α-caesium lead iodide / PET-MAD-S 1.6 (machine-learned potential) / bulk modulus 15 GPa [observed: CsPbI3 (orthorhombic Pnma): bulk modulus = 27.7 GPa (298 K, synchrotron XRD)]
N-phase sodium niobium oxide / r²SCAN / bulk modulus 119 GPa [observed: NaNbO3 (Pbcm): bulk modulus = 157.5 GPa (298 K)]
Zn6SSe4Te (space group No. 156) / GGA-PBE / bulk modulus 55 GPa
GaTaC2 (space group No. 186) / SevenNet-l3i5 (machine-learned potential) / bulk modulus 244 GPa
cubic strontium titanium oxide / GGA-PBEsol / bulk modulus 185 GPa [observed: bulk modulus = 176 GPa (tausonite, powder, isothermal, static compression)]
GaAlAsSb (space group No. 160) / PET-MAD-S 1.6+D3(BJ) (machine-learned potential) / bulk modulus 61 GPa
MnFeCo2 (space group No. 119) / PET-OMat-S (machine-learned potential) (remark: not the ground state) / bulk modulus 127 GPa
TiZrC2 (space group No. 123) / SevenNet-0 (machine-learned potential) / bulk modulus 251 GPa
Sn3N4 (space group I-43d) / LDA / bulk modulus 108 GPa [observed: Sn3N4 (γ, spinel, Fd-3m): bulk modulus = 149 GPa (equation of state)]
rock-salt boron nitride / LDA / bulk modulus 416 GPa [observed: BN (zinc blende, F-43m): bulk modulus = 400 GPa (300 K)]
TiIr3O8 (space group No. 12) / SevenNet-l3i5 (machine-learned potential) / bulk modulus 232 GPa
Al (space group Fm-3m), started as fcc / EAM (force field) / bulk modulus 78 GPa [observed: bulk modulus = 75 GPa (293 K)]
YInN2 (space group No. 123) / PET-OMAD-S (machine-learned potential) / bulk modulus 162 GPa
BaTaO3 (space group No. 221) / SCAN / bulk modulus 196 GPa
NbWSe3Te (space group No. 156) / PBE+D3(BJ) / bulk modulus 49 GPa
Cd2ZnSe3 (space group No. 156) / PET-OMAD-S (machine-learned potential) / bulk modulus 54 GPa
LuH2Cl (space group No. 191) / PET-OMAD-S (machine-learned potential) / bulk modulus 66 GPa
Zn2HgS2Te (space group No. 156) / PET-OMAD-S (machine-learned potential) / bulk modulus 55 GPa
copper (Cu) (space group No. 225) / GGA-PBEsol / bulk modulus 165 GPa [observed: bulk modulus = 137.3 GPa (fcc, 300 K, resonant ultrasound spectroscopy)]
Fe2CoNi (space group No. 166) / MEAM (force field) / bulk modulus 193 GPa
B2 LuAu (space group Pm-3m) / AM05 / bulk modulus 115 GPa
rutile titania (space group No. 136) / GGA-PBEsol / bulk modulus 227 GPa [observed: bulk modulus = 222 GPa (rutile, K' fixed at 4, high-pressure X-ray diffraction)]
ScAl3O6 (space group No. 146) / MACE-MPA-0+D3(BJ) (machine-learned potential) / bulk modulus 212 GPa
bct Sn (space group I4/mmm) / GGA-PBE / bulk modulus 46 GPa [observed: bulk modulus = 56.65 GPa (body-centered tetragonal, high-pressure phase, extrapolated to zero pressure, diamond anvil XRD)]
cubic perovskite cesium magnesium fluoride / r²SCAN / bulk modulus 74 GPa
NbTi2W3N6 (space group No. 156) / PET-OMAD-S (machine-learned potential) / bulk modulus 326 GPa
OsTeSe (space group No. 31) / r²SCAN / bulk modulus 140 GPa
cubic perovskite magnesium metastannate / PET-OMAD-S (machine-learned potential) / bulk modulus 166 GPa
VMn2Si (space group Fm-3m) / MACE-MPA-0 (machine-learned potential) / bulk modulus 231 GPa
germanium-I, external pressure of 1.5 GPa / PBE+rVV10L / bulk modulus 69 GPa [observed: Ge (diamond structure, Fd-3m) at ambient pressure: bulk modulus = 77 GPa (single crystal)]
Re2Si (space group No. 139) / GGA-PBEsol / bulk modulus 341 GPa
In2AlP2As (space group P3m1) / GFN1-xTB (tight binding) / bulk modulus 63 GPa